First-principles data

When orthorhombic RbFe$_{2}$F$_{6}$ [Fmmm] is calculated with r²SCAN+U, the mass per unit volume is 3.97 g/cc, the energy relative to competing phases is 45 meV per atom and the DOS at E$_{F}$ is 0.33 per eV per atom.

When LaZn2 [Imma] is calculated with GGA-PBE, the mass per unit volume is 6.63 g/cc, the cohesive energy is 2.52 eV atom⁻¹ and the DOS at E$_{F}$ is 0.94 per eV per atom.

When BaLu2S4 [Cmcm] is calculated with r²SCAN+rVV10, the mean atomic volume is 24.3 Å³/atom. Experimentally, BaLu2S4 (Pnma) has a volume of 24.44 Å³/atom (293 K, diffraction).

We ran HSE06 hybrid DFT on YF3 [P63/m] and found that its mean atomic volume is 13.5 Å³/atom. Measurements on YF3 (Pnma) find a volume of 11.96 Å³/atom (diffraction).

When Sr2CrRuO6 [Fm-3m] is calculated with r2SCAN meta-GGA, the maximum local magnetic moment is 2.14 μB, the saturation magnetization is 0.00 T and the energy by which FM order is favored over the best competing order is -330 meV per magnetic atom.

When cubic Ru$_{2}$HfIn [Fm$\bar{3}$m] is calculated with r2SCAN meta-GGA, the magnetic moment per atom is 0.00 μ_B/atom.

We ran r2SCAN meta-GGA on trigonal Au$_{2}$Ga$_{2}$Bi [P$\bar{3}$m1] and found that its mean atomic volume is 22.1 Å³/atom.

We ran GGA-PBEsol on Ca2Ni5O12 [P-1] and found that its mean atomic volume is 11.2 Å³/atom.